Computed values

- trigonal RbLiBeF$_{4}$ in P31c: HSE06 hybrid DFT calculated energy gap 9.16 eV
- tetragonal lanthanum vanadate in I4$_{1}$/amd: HSE06 hybrid DFT calculated energy gap 4.58 eV [experiment: LaVO4 (monoclinic monazite, P21/c): band gap = 3.5 eV (powder)]
- monoclinic VMo$_{2}$S$_{4}$ in C2/m: DFT (PBE) calculated energy gap 0.00 eV
- orthorhombic LiTi$_{2}$B$_{5}$C in Amm2: r2SCAN meta-GGA calculated energy gap 0.00 eV
- HgO in P3221: HSE06 hybrid DFT calculated energy gap 2.42 eV [experiment: HgO (Pnma): band gap = 2.19 eV (photoconductivity)]
- monoclinic Fe$_{2}$Ni$_{2}$SiP in P2$_{1}$/m: r2SCAN meta-GGA calculated energy gap 0.00 eV
- rhombohedral PbMgF$_{6}$ in R$\bar{3}$: r2SCAN meta-GGA calculated energy gap 4.05 eV
- tetragonal Mn2PtSn in I-4m2: DFT (PBE) calculated energy gap 0.00 eV